Simulation summary

At the r2SCAN meta-GGA level, Mn2FeSbO6 (P21/c) shows a formation enthalpy of -1.74 eV per atom.

According to r2SCAN+D4, C7H7N2SBr (#15) has a formation enthalpy of -0.04 eV per atom.

According to r2SCAN meta-GGA, O-phase AlNbTi2 has a formation enthalpy of -0.30 eV per atom.

According to DFT (PBEsol), Sn3Ti10Sb3 (#189) has a formation enthalpy of -0.48 eV per atom.

At the r2SCAN meta-GGA level, Mn8Si2B3 (#59) shows a formation enthalpy of -0.32 eV per atom.

At the r2SCAN meta-GGA level, GaCu2LaGe (#129) shows a formation enthalpy of -0.57 eV per atom.

At the r2SCAN meta-GGA level, double perovskite Ba2MgWO6 (Fm-3m) shows a formation enthalpy of -3.01 eV per atom.

At the r2SCAN meta-GGA level, Fe2MoB4 (#71) shows a formation enthalpy of -0.32 eV per atom.

When PbSe (Fm-3m) is measured, the formation enthalpy is -102.9 kJ/mol (298 K). At the r2SCAN+rVV10 level, rock-salt PbSe (#225) shows a formation enthalpy of -0.67 eV per atom.

In the lab, Al2SiO5 (P-1) shows a formation enthalpy of -2594 kJ/mol (298 K, NIST-JANAF thermochemical tables). At the r2SCAN meta-GGA level, kyanite (Al2SiO5) shows a formation enthalpy of -3.21 eV per atom.

According to r2SCAN meta-GGA, BaBF5 (#31) has a formation enthalpy of -3.65 eV per atom.

Measurements on P4S10 (P-1) find a formation enthalpy of -186 kJ/mol for P2S5. According to r2SCAN+rVV10, P4S10 (#2) has a formation enthalpy of -0.21 eV per atom.

According to r2SCAN meta-GGA, La3Si5 (P-62c) has a formation enthalpy of -0.75 eV per atom.

According to r2SCAN meta-GGA, Ta2SrK2O7 (#139) has a formation enthalpy of -3.01 eV per atom.

At the r2SCAN meta-GGA level, BaBS3 (P1) shows a formation enthalpy of -1.28 eV per atom.

At the HSE06 hybrid DFT level, V2Cu3O8 (#2) shows a formation enthalpy of -1.65 eV per atom.